DFT results

We ran GGA-PBE on orthorhombic F4FeSn (Cmmm) (keeping the FeCoF4 lattice) and found that its mean NN distance is 1.955 angstrom and its average Sn-site bond length (6 nearest neighbors) is 2.204 angstrom. When a two-dimensional structure of S2W (under an in-plane biaxial strain of -2%) is calculated with GGA-PBE, the electron affinity is 3.7 eV. When RhCo (Pm-3m) is calculated with MACE-MPA-0 (machine-learned potential), the heat of formation is 0.2 eV/atom. When orthorhombic GaLiP3Ta (Ama2) is calculated with PET-MAD-S 1.6 (machine-learned potential) (remark: without LO-TO splitting), the maximum zone-center phonon frequency (no LO-TO splitting) is 480 cm⁻¹. We ran GGA-PBEsol on orthorhombic O4VW (Cmmm) (spin-unpolarized) and found that its average DOS within approximately ±0.4 eV of the Fermi level is 0.616 states/eV per atom. When beta-Lu2O7Si2 (biaxially strained by +2% in the (010) plane) is calculated with GGA-PBEsol, the average electron effective mass is 0.45 mₑ. We ran GGA-PBE on orthorhombic In11La5Ni6 (Cmmm) and found that its V/N is 22 Å³ per atom. When trigonal Ge11Pb (P3m1) is calculated with GGA-PBE, the average DOS within approximately ±0.4 eV of the Fermi level is 0.126 states/eV per atom. Experiment gives BaPS3 (P21/c) a = 6.746 Å (single crystal, 298 K, single-crystal XRD, on the paper's own axes). When BaPS3 (P21/c) is calculated with GGA-PBEsol, the lattice parameter a is 6.652 angstrom, the cell parameter along the b axis is 7.606 angstrom, the c-axis length is 11.79 angstrom, the ρ is 3.519 g/cm³, the mean NN distance is 2.256 angstrom and the conventional-cell β is 123.2 degrees. In experiments on Cr2K3NaO8 (P-3m1) at ambient pressure, the volume is 15.97 Å³/atom (diffraction). We ran GGA-PBEsol on trigonal Cr2K3NaO8 (P-3m1) (at 6 gigapascals) and found that its V/N is 14 Å³ per atom. When rhombohedral As3Ga5P2 (R3m) (uniaxial strain ∥ [11-20]: +1.5%) is calculated with GFN1-xTB (tight binding), the strain energy is 1.395 meV per atom and the uniaxial stress (tension positive) is 1.263 GPa. We ran WC on monoclinic GeSiTi2 (C2/m) (biaxially strained by -2.4% in the (010) plane) and found that its average DOS within approximately ±0.2 eV of the Fermi level is 0.487 states/eV per atom.